Computed values

1. FeSi [Pnma], (111) surface: DFT-r2SCAN surface energy per unit area 1.89 J m-2
2. RbSrBO₃ [P2₁3, cubic]: an estimate of Ce³⁺'s light (r²SCAN+U ΔSCF and a learned potential's force constants) estimated Ce³⁺ Stokes shift 0.29 eV, est. emission FWHM per band (Ce³⁺ doublet, 300 K) 235 meV
3. KRhTe [P4/nmm]: r²SCAN+rVV10 formation energy from the elements -0.49 eV per atom
4. Ba₂WO₂N₂ [P2₁/c, monoclinic]: DFT-r2SCAN cell volume per atom 19.0 Å³/atom
5. K₆OS₂ [P-62m, hexagonal]: r²SCAN+rVV10 compression modulus 27 GPa
6. ZrRe₁₅O₃₂ [C2, monoclinic]: DFT-r2SCAN formation energy from the elements -1.73 eV per atom
7. B₇AsO₁₂ [P-1, triclinic]: DFT-r2SCAN calculated energy gap 5.75 eV
8. LiBiTiO₄ [P2/c, monoclinic]: r²SCAN+rVV10 mass per unit volume 6.33 g cm⁻³, decomposition energy (negative if stable) 50 meV/atom, cohesive energy per atom 5.34 eV per atom
9. ZnAl₃GeN₅ [P2₁, monoclinic]: DFT-HSE06 calculated energy gap 4.53 eV
10. CsTaSe3 [P63mc]: DFT-HSE06 calculated minimum vertical gap between the valence and conduction bands 0.54 eV, calculated band gap with SOC 0.54 eV
11. LiY₆Mg₂₂ [R3m, rhombohedral]: DFT-r2SCAN mass per unit volume 2.49 g cm⁻³, decomposition energy (negative if stable) 22 meV/atom, cohesive energy per atom 2.27 eV per atom, DOS(EF) 0.64 per eV per atom
12. OsRh₁₅Ge₈ [Pm, monoclinic]: DFT (LDA) mass per unit volume 11.94 g cm⁻³, decomposition energy (negative if stable) 46 meV/atom, DOS(EF) 0.73 per eV per atom
13. LiGe [P4₂/n, tetragonal]: r²SCAN+rVV10 net magnetic moment μ 0.00 μ_B/atom
14. WSi₂N₄ [P6₃/mmc, hexagonal]: r²SCAN+rVV10 formation energy from the elements -1.17 eV per atom
15. Y4RhSe3 [Cmcm], (111) surface: DFT-r2SCAN surface energy per unit area 0.86 J m-2
16. YCuAs₂ [P4/nmm, tetragonal]: r²SCAN+rVV10 cell volume per atom 18.5 Å³/atom [lab value: volume = 18.67 Å³/atom (293 K, diffraction)]
17. LiMg₂CdAlS₅ [C2, monoclinic]: r²SCAN+rVV10 cell volume per atom 21.8 Å³/atom
18. TmV17B36 [P6/mmm], (10-11) surface: DFT-r2SCAN surface energy per unit area 2.46 J m-2
19. Ni₂ReTe₆ [P-31m, trigonal]: DFT (LDA) mass per unit volume 8.77 g cm⁻³, decomposition energy (negative if stable) 163 meV/atom, DOS(EF) 0.54 per eV per atom
20. TiV₄W₈Hg₂ [P2₁/c, monoclinic]: DFT-r2SCAN mass per unit volume 14.45 g cm⁻³, decomposition energy (negative if stable) 28 meV/atom, cohesive energy per atom 5.93 eV per atom, DOS(EF) 0.51 per eV per atom
21. Pb₁₂O₁₇ [P2/m, monoclinic], (100) surface: DFT-r2SCAN H₂O adsorption energy (r2SCAN) -0.62 eV
22. TaW₄C₅ [P6₃/mmc, hexagonal]: DFT-r2SCAN formation energy from the elements -0.18 eV per atom
23. RbSrCl₃ [Pnma, orthorhombic]: DFT-r2SCAN cell volume per atom 33.5 Å³/atom
24. Ti12Si17As7 [Amm2]: DFT-r2SCAN modulus of elasticity in shear 105 GPa, elastic modulus (E) 251 GPa
25. pseudowollastonite-type SrGeO₃ [C2/c, monoclinic]: DFT-r2SCAN modulus of elasticity in shear 38 GPa, elastic modulus (E) 97 GPa
26. Ti2TaB4 [Imm2], (112) surface: DFT-r2SCAN surface energy per unit area 3.24 J m-2
27. Al₇Cr₃Te₁₄ [P-3, trigonal]: r²SCAN+U+rVV10 mass per unit volume 4.86 g cm⁻³, decomposition energy (negative if stable) 29 meV/atom, DOS(EF) 0.15 per eV per atom
28. FeWO₄ [P-1, triclinic]: r²SCAN+U modulus of elasticity in shear 61 GPa, elastic modulus (E) 161 GPa
29. Li₂TlZn₄GaS₈ [P-42m, tetragonal]: derived from HSE06, and from the study of doping limits (r²SCAN+rVV10, against HSE06's band edges) energy span from the hole-doping limit to the electron-doping limit 0.81 eV
30. LaSbS₃ [R3c, rhombohedral]: HSEsol cell volume per atom 31.9 Å³/atom
31. CaHfN₂ [Fd-3m, cubic]: DFT-r2SCAN cell volume per atom 12.9 Å³/atom
32. Mg3Rh6Ga2Bi [I4/mmm]: DFT-r2SCAN formation energy from the elements -0.54 eV per atom